Computed values

Task: estimate the DFT-PBE result for the (0 1 0) face of Mo2Ti (Fmmm, #69) (t_film = 4.6 Å).
Answer: work function 4.48 eV

Task: estimate the HSE03 result for TaCrO4 (I41md, #109).
Answer: net magnetic moment 0.50 μB per atom

Task: estimate the vdW-DF-cx result for the neutral point defect Sc_Al in AlGa2ScN4 (P-42m, #111) (32-atom cell, chemical potentials of the pure elements) (remark: doubtful: it includes the strain energy of another functional's geometry).
Answer: formation energy -0.26 eV

Q: What does DFT-PBEsol give for the (100) surface of BaSrSi4 (I-4m2) (4.5 Å film)?
A: The density of states within about 0.2 eV of the Fermi level is 0.595 states/eV per atom.

Task: estimate the DFT (LDA) result for the (0 1 0) face of Ni2GeSi (Pmc21, #26) (t_film = 5.7 Å).
Answer: work function 4.45 eV

Task: estimate the DFT-PBE result for the point defect Sr_Na (9-fold site) in Na6S5O (P3, #143) (1 in every 18 substituted) (remark: doubtful).
Answer: net spin moment of the cell 0.333 μB and largest spin moment on one atom 0.069 μB

Q: What does revPBE give for zero-dimensional perovskite PbCs4Br6 (R-3c, #167) (remark: doubtful: it includes the strain energy of another functional's geometry)?
A: The formation energy is -1.62 eV per atom.

Task: estimate the DFT-PBE result for Br substituting for Se (site 1 of 2) in Na2Ga2Se3 (C2/m) (1 in 12).
Answer: lattice constant a 7.034 Å, lattice constant b 12.27 Å, lattice constant c 8.680 Å, mean distance from the doped site to its 2 nearest neighbours 2.796 Å and change in volume per atom 2.369 %

Q: What does DFT-PBEsol give for Ga2Al2PSb3 (Amm2, #38)?
A: The volume is 26.6 Å³ per atom.

Q: What does PET-OMAD-S (machine-learned potential) give for Si2GeC (P-4m2, #115)?
A: The highest zone-centre vibration of the computed cell is 638.3 cm⁻¹.

Task: estimate the LAK result for the point defect Te_Se (3-fold site) in lacunar spinel Nb4GaSe8 (12.5% Te doping) (remark: doubtful).
Answer: density of states within about 0.4 eV of the Fermi level 0.401 states/eV per atom

Task: estimate the DFT-PBEsol result for the (11-20) face of Ge5C (P3m1, #156) (t_film = 3.8 Å).
Answer: surface energy 0.58 J/m²

Q: What does DFT (r2SCAN) give for the (11-20) surface of B2NP (R3m) (7.2 Å film)?
A: The ionization potential is 5.20 eV.

Task: estimate the r²SCAN+rVV10 result for C15 Co2Ta.
Answer: density of states within about 0.4 eV of the Fermi level 0.996 states/eV per atom, spin polarisation near the Fermi level 4.40 % and largest spin moment on one atom 1.504 μB

Task: estimate the HSE06@PBE result for a 2D sheet of Janus SnSSe (P3m1, #156) (number of layers: 1) (remark: doubtful).
Answer: electron affinity 5.17 eV

Task: estimate the TPSS result for In2SiGeO7 (Cm).
Answer: hole mass (harmonic mean over directions) 1.905 m_e

Q: What does PET-OMAD-S (machine-learned potential) give for the neutral point defect V_Ge in MoW2Ge2Si4 (Imm2, #44) (27-atom cell, chemical potentials of the pure elements)?
A: The formation energy is 1.74 eV.

Task: estimate the DFT-PBE result for SnInAg6 (P4/mmm, #123).
Answer: lattice constant a 4.263 Å and lattice constant c 8.447 Å

Q: What does DFT (r2SCAN) give for Au substituting for Mn in ilmenite-type MnGeO3 (R-3) (1 in 8)?
A: The computed widest gap near the Fermi level is 1.636 eV and the computed gap between filled and empty levels is 0.000 eV.

Q: What does DFT-PBEsol give for Co2PtNi2 (R3m)?
A: The volume is 11.6 Å³ per atom.

Task: estimate the RPBE result for the (010) surface of PtCuAl (Ima2) (13.1 Å film) (remark: doubtful: it includes the strain energy of another functional's geometry).
Answer: surface energy 1.11 J/m²

Task: estimate the HSE06@PBE result for the (11-20) face of YKS2 (R-3m, #166) (t_film = 6.1 Å).
Answer: electron affinity 1.91 eV

Q: What does DFT-PBE give for the (11-20) surface of ZnSiN2 (P3m1) (7.7 Å film)?
A: The electron affinity is 4.13 eV.

Q: What does PBE+D3(BJ) give for a sheet of BiSbSe2Te (R3m) (3 layers) (remark: doubtful: the gap is so narrow that the bands may be crossed or inverted)?
A: The computed smallest direct gap is 0.182 eV.
As measured, bulk BiSbSe2Te (tetradymite solid solution, R-3m) has a band gap of 0.3 eV (77 K, scanning tunneling spectroscopy).

Task: estimate the DFT (r2SCAN) result for a 2D sheet of Sb2Se3 (Pnma, #62) (number of layers: 1).
Answer: electron affinity 4.29 eV
Experiment gives Sb2Se3 (Pnma) an electron affinity of 4.15 eV.

Task: estimate the SCAN result for Cs3HF2 (Immm, #71) (remark: doubtful: it includes the strain energy of another functional's geometry).
Answer: formation energy -2.01 eV per atom

Task: estimate the DFT-PBE result for GaAl3P2As2 (Fmm2, #42).
Answer: density 3.392 g/cm³, mean distance to the nearest neighbour 2.417 Å, lattice constant a 7.944 Å, lattice constant b 7.946 Å, lattice constant c 11.24 Å and mean distance from Al to its 4 nearest neighbours 2.431 Å

Task: estimate the AM05 result for a neutral Zr-on-Hf antisite (site 2 of 2) in Hf4ZrN5 (R-3m) (30-atom cell).
Answer: density of states within about 0.4 eV of the Fermi level 0.299 states/eV per atom

Q: What does MS2 give for GeSb (Fm-3m, #225)?
A: The density of states within about 0.2 eV of the Fermi level is 0.483 states/eV per atom and the mean Fermi velocity is 14.70 10⁵ m/s.

Task: estimate the HSE06@PBE result for a neutral Mg-on-Hg antisite in Mg2HgSeTe2 (I-4m2) (under +2.4% of biaxial strain in the (001) plane (on the ordered crystal's own axes), 30-atom cell).
Answer: computed widest gap near the Fermi level 1.883 eV and computed gap between filled and empty levels 1.883 eV

Task: estimate the DFT-PBEsol result for SnSiGe2 (P3m1, #156).
Answer: lattice constant a 4.101 Å, lattice constant c 6.801 Å, density 4.895 g/cm³, mean distance to the nearest neighbour 2.469 Å and shortest distance between two atoms other than H 2.411 Å

Q: What does DFT-PBEsol give for the (11-20) surface of NiZnInBi (P3m1) (4.3 Å film)?
A: The work function is 4.20 eV.